formula	space group	system	expt.	functional	result
chalcopyrite-type SnZnSb2	-	at 4 gigapascals	SnZnSb2 (I-42d) at ambient pressure: band gap = 0.4 eV	SCAN	calculated energy gap 0.17 eV
Nb2PtPdSi2	Pmn21	+1% biaxial strain in the (001) plane	-	GGA-PBEsol	calculated energy gap 0.00 eV
Mo2Se3Te	P3m1	+0.75% uniaxial strain along [0001]	-	DFT-LDA	mean atomic volume 20.8 Å³ per atom
W3MoTe8	Pmm2	-	-	PBE+D3(BJ)	formation energy -0.12 eV per atom
HfGeSiO6	P2	-	-	r²SCAN	ρ_calc 3.864 g/cc; mean distance to the closest neighbouring atom 1.689 angstrom; a-axis lattice constant 5.312 angstrom; b-axis length 6.091 angstrom; c 5.606 angstrom; lattice angle β of the conventional cell 117.3 deg
lithium niobate-type ZnGeO3	-	-2% biaxial strain parallel to (10-10)	-	GLLB-SC	orientationally averaged effective hole mass (harmonic average) 3.610 m0
AlGa4P5	Imm2	-	-	GFN1-xTB (tight binding)	mean atomic volume 22.3 Å³ per atom
Sn3SiO8	R-3	-	-	optB88-vdW	electron effective mass 0.13 m0
Sn4GeSi7	Cm	-1% strain applied along the [010] axis	-	GGA-PBEsol	mean atomic volume 24.5 Å³ per atom
Ga4As	P-43m	-	-	rev-vdW-DF2	ρ_calc 5.318 g/cc; mean distance to the closest neighbouring atom 2.515 angstrom; a-axis lattice constant 4.798 angstrom; average As-site bond length (4 nearest neighbors) 2.515 angstrom
MnSeO4	Cmcm	collinear AFM, moments changing sign from one (001) plane to the next	-	GGA-PBE	magnetization M 0.00 μB per atom
BaAl4	I4/mmm	+1.5% uniaxial strain along [001], other dimensions held	-	r²SCAN	mean distance to the closest neighbouring atom 2.884 angstrom; distance from barium to the closest atom in its first coordination shell 3.505 angstrom; longest Ba bond length in the first coordination shell 3.669 angstrom
Na5In3O4	Cmmm	at 5 gigapascals	-	GGA-PBEsol	N(E) within ~0.4 eV of E_F 0.248 states/eV per atom
Fe3GaO6	R3	using the InFe3O6 cell parameters	-	r2SCAN+rVV10	maximum local spin moment 4.046 μB
Hf2GeSiO8	C2	-	-	GGA-PBE	electron effective mass 0.69 m0
Mn	Fm-3m	-	Mn (I-43m): volume = 12.21 Å³/atom (298 K, diffraction)	AM05	mean atomic volume 10.3 Å³ per atom